monoclinic AlGa2N4Sc in Pm, no. 6, +2% strain along [010], no Poisson relaxation; PBE (remark: doubtful); orientationally averaged effective hole mass (harmonic average) 3.008 m0
Ta in I4/mmm; RPBE; theoretical band gap 0.00 eV [lab value: Ta (Im-3m): band gap 0 eV (a metal, no gap)]
SnIn in P4/mmm; PBE (remark: doubtful: the k-mesh, or the interpolation on it, may be too coarse); mean density of states in a window of roughly ±0.4 eV centred on EF 0.501 states/eV per atom
trigonal IrNiRu2 in P3m1, no. 156; PET-OMat-S (machine-learned potential); lowest zone-center optical phonon frequency (negative if imaginary) 102.0 cm⁻¹
SrCaS2 in P4/mmm; WC (remark: doubtful); electron effective mass 0.42 m0
tetragonal Ge4Sn in I-4m2, no. 119, +0.75% shear deformation between [100] and [001]; GFN1-xTB (tight binding); E(ε) − E(0) 0.156 meV/atom; shear stress component 0.246 GPa
orthorhombic AsGaLa2Pt2 in Imm2, no. 44; SevenNet-0 (machine-learned potential) (remark: without LO-TO splitting); maximum zone-center phonon frequency (no LO-TO splitting) 194 cm⁻¹
HfO2 in P42/nmc; HSE06; theoretical minimum direct energy gap 6.378 eV [lab value: HfO2 (monoclinic, P21/c): smallest direct gap 5.61 eV (powder, 300 K, diffuse reflectance)]
Br4CdHg, sheet; HSE06; theoretical band gap 3.25 eV
zinc blende AsIn, (111)-plane biaxial strain: +2.4%; PBEsol (remark: without LO-TO splitting); maximum zone-center phonon frequency (no LO-TO splitting) 205 cm⁻¹ [lab value: unstrained AsIn (F-43m): highest zone-centre phonon 215 cm⁻¹ (polycrystal, far-infrared reflectivity)]
ClScTe, sheet, -2% uniaxial strain along the shortest lattice vector; HSEsol; ionization energy 7.64 eV
Co2Pt2SiGe in P-6m2; PBEsol; net spin moment 0.23 Bohr magnetons per atom
cubic CTa; LDA+SOC; mean density of states in a window of roughly ±0.2 eV centred on EF 0.329 states/eV per atom; mean Fermi speed 9.144 10⁵ m/s
A15 GeV3, ε_[111] = +3%, uniaxial; AM05; mean density of states in a window of roughly ±0.2 eV centred on EF 1.456 states/eV per atom
monoclinic HfO4Ti in C2/m, no. 12, (001)-plane biaxial strain: -1.2%; MACE-MPA-0 (machine-learned potential); volume 12.8 Å³ per atom
cubic AsLiMg in F-43m, no. 216, ε_[001] = +0.75%, uniaxial; MS2; volume 19.5 Å³ per atom
monoclinic Hf3NbO8 in P2/m, no. 10, ε_[010] = +3%, uniaxial; PBE; volume 12.7 Å³ per atom
hexagonal HfN2Zr in P-6m2, no. 187; PBE; mean density of states in a window of roughly ±0.2 eV centred on EF 0.269 states/eV per atom; arithmetic mean of the Voigt and Reuss shear moduli 150.9 GPa; E_Hill 378.0 GPa; elastic stiffness c11 495.8 GPa; elastic stiffness c12 144.6 GPa; elastic stiffness c13 121.1 GPa
Ga2AlN3 in P3m1, P3m1 order with 17% unlike pairs; SCAN (remark: doubtful: it includes the strain energy of another functional's geometry); formation enthalpy -0.91 eV atom⁻¹
cubic double perovskite MgO6Sr2Te in Fm-3m, no. 225; r2SCAN; formation enthalpy -2.55 eV atom⁻¹
SSeZr, sheet; revPBE; ionization energy 5.84 eV
Cu2GaAlO4 in P-3m1; SevenNet-0 (machine-learned potential); lowest zone-center optical phonon frequency (negative if imaginary) 51.21 cm⁻¹
In2GaAlO6 in P-6m2, at 9 GPa; PBE (remark: without LO-TO splitting); maximum zone-center phonon frequency (no LO-TO splitting) 748 cm⁻¹
fcc Cu; PBE; volume 11.9 Å³ per atom [lab value: volume 11.81 Å³/atom (diffraction)]
TiSiO4 in P2, +1.6% uniaxial strain along [010]; SevenNet-l3i5+D3(BJ) (machine-learned potential); volume 15.5 Å³ per atom
monoclinic As3Ga3InSb in Cm, no. 8, ε_[001] = +1.5%, uniaxial; LDA; E(ε) − E(0) 1.637 meV/atom; uniaxial normal stress (compression negative) 1.384 GPa
tetragonal Mg2PdZn in P4/mmm, no. 123, -3% strain along [110], no Poisson relaxation; PBE (remark: without LO-TO splitting); maximum zone-center phonon frequency (no LO-TO splitting) 321 cm⁻¹
hexagonal ClH2Lu in P6/mmm, no. 191, cell parameters taken from YH2Cl; PET-OMAD-S (machine-learned potential) (remark: without LO-TO splitting); maximum zone-center phonon frequency (no LO-TO splitting) 1128 cm⁻¹
rhombohedral Al5As2P3 in R3m, no. 160, (0001)-plane biaxial strain: +1.5%; PBEsol; volume 21.9 Å³ per atom
rhombohedral Re3S4Te4W in R3m, no. 160; PBEsol; formation enthalpy -0.45 eV atom⁻¹
tetragonal Ge2O6TiZr in I4mm, no. 107; PBEsol; electron effective mass 0.43 m0
monoclinic HfSe2Te2W in P2/m, no. 10; MACE-MPA-0 (machine-learned potential); bulk modulus 26 GPa